Within PBEsol, orthorhombic InO4V (ε_biax = +1.5% in the (100) plane) is found to have a static k value of 9.5.
monoclinic AgAuGa4In2La2 [C2] (+1.6% (001) biaxial strain, out-of-plane dimension fixed) was studied in HSE06, where its electronic density of states near the Fermi level (within about 0.2 eV) equals 0.216 states/eV per atom, its elastic strain energy equals 6.485 meV per atom and its average in-plane normal stress (+ tensile, − compressive) equals 2.725 GPa.
Within PET-MAD-S 1.6+D3(BJ) (machine-learned potential), SrIn2S2Se2 [Cccm] is found to have a shear modulus (VRH average) of 20.95 GPa, an isotropic Young's modulus in the Voigt–Reuss–Hill (VRH) scheme of 52.84 GPa, a Voigt-Reuss-Hill Poisson ratio ν_VRH of 0.261, an isotropic aggregate V_P of 3.713 km/s, a v_t (polycrystal) of 2.111 km/s and a Debye temperature (elastic) of 232.3 K.
LaIrH6 [R-3m] (-2.4% biaxial strain in the (11-20) plane) was studied in vdW-DF3-opt1, where its average volume per atom equals 8.8 Å^3/atom.
Within HSE06, Sc4Al3N7 [R3m] is found to have an enthalpy of formation of -1.69 eV atom⁻¹.
Fe5Al3 [Im-3m] was studied in LDA, where its average volume per atom equals 10.9 Å^3/atom.
Within PBEsol, trigonal HgILaO6 [P312] is found to have an average volume per atom of 14.8 Å^3/atom.
rhombohedral AlCNb2 [R-3m] (+3% (0001) biaxial strain, out-of-plane dimension fixed) was studied in r2SCAN+D3(BJ), where its electronic density of states near the Fermi level (within about 0.2 eV) equals 0.524 states/eV per atom, its mean carrier speed at the Fermi energy equals 4.388 10⁵ m/s, its elastic strain energy equals 31.56 meV per atom and its average in-plane normal stress (+ tensile, − compressive) equals 10.98 GPa.
monoclinic Mg6S5Te [Cm] was studied in rVV10, where its average volume per atom equals 25.7 Å^3/atom.
Within MS-B86bl, tetragonal AgCu2Ir [P4/mmm] is found to have an average volume per atom of 13.3 Å^3/atom.
rhombohedral KNbO3 was studied in RS-DDH, where its calculated band gap E_g equals 3.92 eV.
low quartz (O2Si) (at 12 GPa) was studied in HSE06, where its calculated smallest direct gap equals 8.648 eV. Measurements on O2Si (P42/mnm) at ambient pressure find an optical gap of 8.75 eV (single crystal, 290 K, optical absorption threshold).
Within r2SCAN, monoclinic Cd3PbS4 [Cm] (ε_biax = +3% in the (100) plane) is found to have a calculated band gap E_g of 1.48 eV.
orthorhombic FeMn2Mo3Nb3W3 [Imm2] was studied in PBEsol+DMFT, where its highest long-lived on-site d-electron moment in the paramagnetic (PM) phase equals 0.926 μ_B, its maximum equal-time d-shell moment equals 1.977 μ_B and its quasiparticle mass enhancement equals 1.522.
Within optB88-vdW, FeRuPt2 [P4/mmm] (remark: doubtful: it includes the strain energy of another functional's geometry) is found to have a ΔE_mix vs. P4/mmm FePt and P4/mmm RuPt of 34.87 meV per atom.
NbTaRu4 [Amm2] was studied in LDA (remark: doubtful: it includes the strain energy of another functional's geometry), where its ΔE_mix vs. Cmmm NbTa5 and Cmmm NbRu5 equals -1.421 meV per atom.
Within PBEsol, KAlSiO4 [I-4] is found to have an enthalpy of formation of -2.81 eV atom⁻¹. As measured, KAlSiO4 (kaliophilite) has a formation enthalpy of -2121.9 kJ/mol (298.15 K).
Ba2SrWO6 [Fm-3m] was studied in HSE06, where its average volume per atom equals 15.9 Å^3/atom.
Within HSE06, triclinic AlBIn2P2Sb2 [P1] (remark: doubtful: it includes the strain energy of another functional's geometry) is found to have an enthalpy of formation of -0.15 eV atom⁻¹.
monoclinic Ag2Al2Mg [C2/m] (+3.6% (001) biaxial strain, out-of-plane dimension fixed) was studied in r2SCAN (remark: doubtful), where its elastic strain energy equals 28.48 meV per atom.
Within HSE06, Au3Ag2 [C2/m] (+2.4% biaxial strain in the (001) plane) is found to have an average volume per atom of 17.9 Å^3/atom.
Within HSE06, Cd3Hg3S2Se4 [P3m1] is found to have a calculated band gap E_g of 0.47 eV.
Within LDA, trigonal CdCl6RbTl [P312] (remark: doubtful: it relaxed to a cell whose proportions differ from the given one's by over 8%) is found to have an enthalpy of formation of -1.31 eV atom⁻¹.
Within PBEsol, tetragonal GePd2 [I4/mmm] is found to have an intrinsic resistivity at 300 K of 6.9 μΩ·cm.
orthorhombic As3SSc4 [Cmmm] (ε_biax = -2% in the (001) plane) was studied in r2SCAN, where its longest center-to-vertex distance in the Sc coordination polyhedron equals 2.699 Å and its strain along the (001) plane normal equals 1.213 %.
rhombohedral AsGaPSb [R3m] was studied in PBEsol+D3(BJ), where its electronic density of states near the Fermi level (within about 0.2 eV) equals 0.123 states/eV per atom.
delafossite CoO2Pd (uniaxial strain ∥ [1-100]: -0.75%) was studied in r2SCAN, where its minimum optical phonon frequency ω_min at the Γ point (imaginary modes negative) equals 161.8 cm^-1.
Within MACE-MPA-0 (machine-learned potential), Zn3Ge3P3Sb2As [Cm] is found to have an incompressibility of 52 GPa.
rhombohedral Cu3Rh2 [R-3m] was studied in PBEsol, where its average volume per atom equals 12.4 Å^3/atom.
orthorhombic Al2La2Y [Cmmm] was studied in PET-MAD-S 1.6 (machine-learned potential) (remark: doubtful: it relaxed to a cell whose proportions differ from the given one's by over 8%), where its minimum optical phonon frequency ω_min at the Γ point (imaginary modes negative) equals 71.62 cm^-1.
Within HISS, trigonal F6Tl2Zr [P-3m1] (ε_biax = +3% in the (0001) plane) is found to have a calculated band gap E_g of 6.52 eV.
tetragonal PdRuTi4 [P4/mmm] was studied in PBEsol, where its electronic density of states near the Fermi level (within about 0.4 eV) equals 0.778 states/eV per atom.